{"formula": "CaCu5", "sg": "No. 191", "xc": "PBE", "lattice constant a [Å]": 5.123, "lattice constant c [Å]": 4.047, "density [g/cm³]": 6.460, "mean distance to the nearest neighbour [Å]": 2.581, "observed": "a = 5.1, c = 4.1 Å (CaCu5 type)"}
{"formula": "LiAuSb", "sg": "No. 129", "xc": "WC", "density of states at the Fermi level [states/eV per atom]": 0.459}
{"formula": "Zn2HfSnO6", "sg": "No. 146", "xc": "PBEsol", "energy of formation [eV/atom]": -2.1}
{"formula": "ZnSnO2", "sg": "No. 107", "xc": "LDA", "hole mass (harmonic mean over directions) [m_e]": 0.540, "elastic constant C11 [GPa]": 133.0, "elastic constant C12 [GPa]": 133.0, "elastic constant C13 [GPa]": 56.85, "elastic constant C33 [GPa]": 169.5}
{"formula": "Mn2AuAl", "sg": "No. 123", "xc": "PBEsol", "density of states within about 0.4 eV of the Fermi level [states/eV per atom]": 0.538, "largest spin moment on one atom [μB]": 3.272}
{"formula": "Ag2CuSn", "sg": "No. 6", "case": "+2.4% biaxial (001) strain at constant perpendicular cell length", "xc": "PBEsol", "remark": "doubtful", "energy relative to the unstrained cell [meV/atom]": 12.76}
{"formula": "SbTe4", "sg": "No. 124", "case": "+1.6% (001) biaxial strain", "xc": "PBEsol", "computed band gap [eV]": 0.0}
{"formula": "Hf2ZrS6", "case": "two-dimensional crystal, under an in-plane biaxial strain of +2%", "xc": "HSE06@PBE", "electron affinity [eV]": 4.7}
{"formula": "MnNBr", "sg": "P-6m2", "case": "at 3 GPa", "xc": "r2SCANh", "remark": "not the ground state", "net moment [μB/atom]": 1.3}
{"formula": "CsCu2Br3", "sg": "Cmcm", "case": "at 2 GPa", "xc": "LDA", "volume [Å³/atom]": 24, "observed": "CsCu2Br3 (Cmcm) at ambient pressure: volume 29.52 Å³/atom (diffraction)"}
{"formula": "Nb3W2Mo2", "sg": "Fmm2", "xc": "LAK", "computed band gap [eV]": 0.0}
{"formula": "SnSiO4", "sg": "No. 5", "case": "at the lattice parameters of GeSiO4", "xc": "PBE0", "computed band gap [eV]": 5.1}
{"formula": "Mg4CdZnO6", "sg": "No. 164", "case": "[11-20] axis strained uniaxially by -1%", "xc": "LDA", "computed smallest direct gap [eV]": 2.002}
{"formula": "GeBi2Te4", "case": "sheet, +1.5% biaxial strain in its plane", "xc": "PBE", "remark": "doubtful", "ionization energy [eV]": 5.3}
{"formula": "K2PbSnBr6", "sg": "No. 123", "case": "pressure: 0.5 GPa", "xc": "PBE", "change in volume [%]": -2.465}
{"formula": "Na2La2Sn3O10", "sg": "I4/mmm", "xc": "PBEsol", "remark": "without LO-TO splitting", "top optical phonon [cm-1]": 791}
{"formula": "In2Al2BAs5", "sg": "No. 8", "case": "-3% biaxial (001) strain at constant perpendicular cell length", "xc": "PBEsol", "mean distance to the nearest neighbour [Å]": 2.302, "shortest distance from As to its first shell of neighbours [Å]": 2.050, "longest distance from As to its first shell of neighbours [Å]": 2.589}
{"formula": "TlO4Cl", "sg": "F-43m", "case": "+2.25% biaxial strain in the (110) plane, other dimensions held", "xc": "PBE", "energy relative to the unstrained cell [meV/atom]": 0.472, "mean in-plane stress, positive in tension [GPa]": 0.494}
{"formula": "A15 Ti3Ir", "sg": "Pm-3n", "case": "-1.6% uniaxial strain along [111]", "xc": "PET-MAD-S 1.6 (machine-learned potential)", "volume [Å³/atom]": 16, "observed": "unstrained Ti3Ir (Pm-3n): volume 15.71 Å³/atom (diffraction)"}
{"formula": "RuIr2Co", "sg": "C2/m", "case": "+1.6% biaxial strain in the (001) plane", "xc": "WC", "density of states within about 0.2 eV of the Fermi level [states/eV per atom]": 1.187, "mean Fermi velocity [10⁵ m/s]": 4.094, "spin polarisation near the Fermi level [%]": -10.44, "largest spin moment on one atom [μB]": 1.273}
{"formula": "Zr3TiO8", "sg": "No. 38", "xc": "rigid-ion Morse (force field)", "remark": "doubtful", "volume [Å³/atom]": 11}
{"formula": "HgZn4S3Se2", "sg": "Cm", "xc": "PBEsol", "volume [Å³/atom]": 22}
{"formula": "Ga8P7As", "sg": "No. 216", "case": "+2.25% (111) biaxial strain", "xc": "PBE", "lattice constant a [Å]": 11.20, "density [g/cm³]": 4.020, "mean distance to the nearest neighbour [Å]": 2.397, "shortest distance from Ga to its first shell of neighbours [Å]": 2.384, "longest distance from Ga to its first shell of neighbours [Å]": 2.480}
{"formula": "TaVO5", "sg": "No. 31", "case": "-3% (100) biaxial strain", "xc": "PET-OMat-S (machine-learned potential)", "volume [Å³/atom]": 13, "observed": "unstrained TaVO5 (Pnma): volume 16.19 Å³/atom (diffraction)"}